Computed values

According to DFT (LDA), CsPCl₆ [R3̄m, No. 166] has a TD-DFT optical penetration depth δ_p at λ = 30.4 nm of 186.9 nm, a TD-DFT optical penetration depth δ_p at λ = 58.4 nm of 10.4 nm, a 30.4 nm reflectivity calculated with time-dependent DFT of 0.41 %, a 58.4 nm reflectivity calculated with time-dependent DFT of 10.6 % and an optical penetration depth at 30.4 nm divided by that at 58.4 nm of 18.0.

According to DFT-r2SCAN, Cs₂PtP₂ [Cmcm, No. 63] has a computed energy gap of 1.1 eV.

At the r2SCAN+rVV10 level, CsUO₃Cl [P2₁/m, No. 11] shows an atomic volume of 22 Å^3/atom. As measured, it has a volume of 22.59 Å³/atom (296 K, diffraction).

At the r2SCAN+rVV10 level, Si2IBr [P3m1] shows a DOS effective mass of electrons m_de of 0.31 m_0, a minimum directional electron effective mass of 0.27 m_0, a heaviest principal electron mass of 0.48 m_0, an energy of the next band above the CBM at the same k-point, relative to the CBM of 1.08 eV, a hole density-of-states effective mass of 1.78 m_0 and a hole effective mass in the lightest direction of 0.81 m_0.

According to r2SCAN with independent particles and G0W0's gap, at long wavelengths, Ba3LuSb2O9 [Immm] (gap: G0W0, wavelength: 311, thickness: 500) has an independent-particle refractive index in the long-wavelength limit of 2.05 and a Δn(ω→0) in the IPA of 0.015.

At the DFT-r2SCAN level, NiRhAs [P4/nmm, No. 129] shows a magnetic moment of 0.0 μ_B/atom.

According to time-dependent LDA, GeSiS₄ [I4̄, No. 82] has a main peak position of the TDDFT energy-loss function of 19.2 eV.

At the Boltzmann equation in PET-MAD (on a structure that the potential relaxed and DFT didn't) level, CaLa2O2Se2 [R-3m] (temperature: 300) shows a phonon mean-free-path at a normalised accumulated thermal conductivity of 0.5 at 300 K (Peierls–Boltzmann equation, ML interatomic potential) of 23.5 nm.

At the DFT-r2SCAN level, BaZn [Pm3̄m, No. 221] shows a calculated density of 4.96 g/cm3, an energy relative to competing phases of 31 meV per atom, a cohesive energy of 1.91 eV atom⁻¹ and a DOS(E_F) of 0.72 per eV per atom.

According to DFT-r2SCAN, HgMoO₄ [C2/c, No. 15] has an atomic volume of 14 Å^3/atom. Experimentally, HgMoO4 (C2/c) has a volume of 13.58 Å³/atom (diffraction).

According to DFT-HSE06, AgGaSe₂ [P4̄m2, No. 115] has a computed energy gap of 0.9 eV. Experimentally, AgGaSe2 (chalcopyrite, I-42d) has a band gap of 1.83 eV (300 K).

According to DFT-r2SCAN, Sr₄TlGe₃ [Imm2, No. 44] has an atomic volume of 31 Å^3/atom.

According to r2SCAN+rVV10, Ca2ZnWO6 [P21/c] has a magnetic moment of 0.0 μ_B/atom.

According to r2SCAN+U, LiCo2FeO4 [I-42m] has an atomic volume of 11 Å^3/atom.

At the DFT-r2SCAN level, MgZrCu₂ [Fm3̄m, No. 225] shows a width of the photon-energy range with indefinite permittivity of 0.00 eV, a CIE 1976 a,b chroma of 2, a lightness in CIE L*a*b* colour space of 73, a redness (a*) of -2, a CIELAB b* of 0.00 and a minimum plasma frequency over polarization directions of 4.34 eV.

At the r2SCAN+rVV10 level, AlGeSe [R3̄m, No. 166] shows an E_form of -0.6 eV atom⁻¹.